Computed values

Calculations on intermetallic V₅Mo (C2/m) with HISS yield a calculated E_g of 0.00 eV.
Calculations on a thin film exposing the (11-20) face of intermetallic PtAg₃ (about 8 Å thick ({110} on the underlying cubic axes), with Cu for the outermost Ag) with HSE yield a calculated E_g of 0.00 eV.
With HSE12s, we obtain for a two-dimensional (2D) nanosheet of cadmium(II) bromide (R-3m) (3 layers) a calculated E_g of 4.36 eV.
With OFR2, we obtain for intermetallic In₆GaBi₂ (C2/m) a calculated E_g of 0.00 eV.
With r²SCAN+D3(BJ), we obtain for the (10-10) face of intermetallic Ca₃Sn (P6₃/m) (12.4 Å film) a calculated E_g of 0.00 eV.
Calculations on the (11-20) face of GaBNP (P3m1) (4.8 Å film) with HSE yield a calculated E_g of 2.09 eV.
With HSE, we obtain for the (0 1 0) face of cesium ruthenium oxide (Cs₄RuO₄) (C2/m) (13.2 Å film) a calculated E_g of 1.68 eV.
Calculations on ordered Nb₀.₆Ta₀.₄N (Cm) with r²SCAN yield a calculated E_g of 0.00 eV.
Calculations on a thin film exposing the (100) face of intermetallic Y₃Sc₇ (about 8 Å thick ({110} on the underlying cubic axes), with Ti for the outermost Sc) with HSE yield a calculated E_g of 0.00 eV.
Calculations on titanium arsenide (Ti₂As) (I4/mmm) with HSE yield a calculated E_g of 0.00 eV.
With HISS+SOC, we obtain for the (0001) face of strontium silver sulfide (SrAg₂S₂) (P-3m1) (20.7 Å film) a calculated E_g of 2.20 eV.
Calculations on the (11-20) face of cadmium(II) sulfide (R3m) (4.1 Å film) with HSE yield a calculated E_g of 3.19 eV. When bulk CdS (wurtzite, zincblende) is measured, the band gap is 2.42 eV (300 K, direct).
Calculations on YLuO3 (R3c) with HSEsol yield a calculated E_g of 5.90 eV.
With HISS+SOC, we obtain for the (0 1 0) face of silver cadmium gallium telluride (AgCdGaTe₃) (Cm) (8.9 Å film) a calculated E_g of 2.25 eV.
With GGA-PBEsol, we obtain for the (1 0 0) face of intermetallic V₄Fe₄Ir₅ (I4/m) (4.7 Å film) (remark: doubtful) a calculated E_g of 0.00 eV.
Calculations on the (11-20) surface of SrAs (P-6m2) (9.6 Å film) with r²SCAN (remark: doubtful: the gap is so narrow that the bands may be crossed or inverted) yield a calculated E_g of 0.11 eV.
With HSE, we obtain for the (11-20) face of intermetallic Ru₃Ir (P-6m2) (5.4 Å film) a calculated E_g of 0.00 eV.
Calculations on La₂Cu₄As₂P (C222₁) with HSE yield a calculated E_g of 0.00 eV.
With HSE, we obtain for the (1 0 0) face of stannite-type Cu₂HgGeTe₄ (9.2 Å film) a calculated E_g of 0.43 eV.
Calculations on the (1 0 0) face of intermetallic ScPtAg (P4/nmm) (8.7 Å film) with rev-vdW-DF2 yield a calculated E_g of 0.00 eV.
With HSE, we obtain for a (100) film of PdAu4In (about 9 Å thick (on the ordered crystal's own axes)) a calculated E_g of 0.00 eV.
Calculations on In4Hf2SnO12 (P1) with MVS yield a calculated E_g of 3.18 eV.
With r²SCAN+SOC, we obtain for the (1 0 0) face of intermetallic La₈AgGa₂ (C2/m) (18.1 Å film) a calculated E_g of 0.00 eV.
Calculations on the (110) surface of Cs3IrH6 (Fm-3m) (6.3 Å film) with HISS+SOC yield a calculated E_g of 2.43 eV.
With HSE12s, we obtain for the (0 0 1) face of nickel tin arsenide (Ni₈SnAs₂) (P-1) (6.0 Å film) a calculated E_g of 0.00 eV.
With EV93, we obtain for ordered Mg₀.₅Zn₀.₅Hf₀.₅Zr₀.₅ (P4mm) a calculated E_g of 0.00 eV.
With rVV10, we obtain for a two-dimensional (2D) nanosheet of hafnium titanium selenide (Hf₂TiSe₆) (P-31m) (2 layers) (remark: doubtful: the gap is so narrow that the bands may be crossed or inverted) a calculated E_g of 0.14 eV.
With mBEEF, we obtain for the (0 1 0) face of thallium indium iodide (Tl₄InI₅) (Immm) (13.7 Å film) a calculated E_g of 2.75 eV.
Calculations on the (1 0 1) face of platinum telluride (PtTe) (P4₂/mmc) (6.8 Å film) with HSE yield a calculated E_g of 0.00 eV. When bulk PtTe (R-3m) is measured, the band gap is 0 eV (a metal, no gap).
Calculations on the (10-10) surface of SrPdIn (P-62m) (6.5 Å film) with r²SCAN+D3(BJ)-ATM yield a calculated E_g of 0.00 eV.
With HSE, we obtain for Pb2Zr3O8 (C2/m) a calculated E_g of 4.55 eV.
With HSE, we obtain for Li₂SOH₂ (Pmn2₁) a calculated E_g of 4.57 eV.